First-principles data

DFT-r2SCAN run on ZrAl2Si (I4/mmm) finished: V/N = 17 Å³ per atom
PET-MAD-S 1.6 (machine-learned potential) run on CaMgAsO4F (C2/c) finished: V/N = 12 Å³ per atom; vs expt.: volume 12.11 Å³/atom (diffraction)